At the PBE level, ScY (space group R-3m) shows a theoretical density of 3.926 g/cc, a mean nearest-neighbor separation of 3.402 Å, an a-axis lattice constant of 3.440 Å, a lattice parameter c of 16.57 Å and a mean Sc-site bond distance (CN = 12) of 3.421 Å.

According to PBEsol, TiPt$_6$Si$_2$ (space group P$\bar{6}$2m) has a theoretical density of 15.90 g/cc, a mean nearest-neighbor separation of 2.457 Å, an a-axis lattice constant of 6.838 Å, a lattice parameter c of 3.288 Å and a mean Ti-site bond distance (CN = 9) of 2.584 Å.

At the rev-vdW-DF2 level, Ge$_2$NbAsTe$_5$ (space group P3m1) shows a theoretical density of 6.534 g/cc, a mean nearest-neighbor separation of 2.821 Å, an a-axis lattice constant of 4.007 Å, a lattice parameter c of 17.38 Å and a mean Nb-site bond distance (CN = 6) of 2.865 Å.

At the LDA level, Nb$_4$ZrN$_5$ (space group I4/mmm) shows a theoretical density of 8.333 g/cc, a mean nearest-neighbor separation of 2.167 Å, an a-axis lattice constant of 3.102 Å, a lattice parameter c of 22.07 Å and a mean Nb-site bond distance (CN = 6) of 2.204 Å.

At the PBE level, AuAgCd6 (space group R-3m) shows a theoretical density of 9.789 g/cc, a mean nearest-neighbor separation of 2.976 Å, an a-axis lattice constant of 4.903 Å, a lattice parameter c of 23.94 Å and an average distance from the Cd site to the atoms in its nearest-neighbour shell of 3.175 Å.

According to PBE, MoSnN$_2$Br$_2$ (space group P$\bar{6}$m2) has a theoretical density of 5.048 g/cc, a mean nearest-neighbor separation of 2.315 Å, an a-axis lattice constant of 3.465 Å, a lattice parameter c of 12.73 Å and a mean Sn-site bond distance (CN = 6) of 2.945 Å.

At the PBE level, wurtzite CdTe (space group P63mc) shows a theoretical density of 5.492 g/cc, a mean nearest-neighbor separation of 2.866 Å, an a-axis lattice constant of 4.676 Å, a lattice parameter c of 7.665 Å and a mean Te-site bond distance (CN = 4) of 2.867 Å. Experiment gives it a density of 5.9 g/cm³ (wurtzite, 300 K) and a = 4.57, c = 7.47 Å.

At the rev-vdW-DF2 level, GeVCSn (space group P3m1) shows a theoretical density of 5.894 g/cc, a mean nearest-neighbor separation of 2.195 Å, an a-axis lattice constant of 3.139 Å, a lattice parameter c of 8.395 Å and a mean V-site bond distance (CN = 3) of 1.918 Å.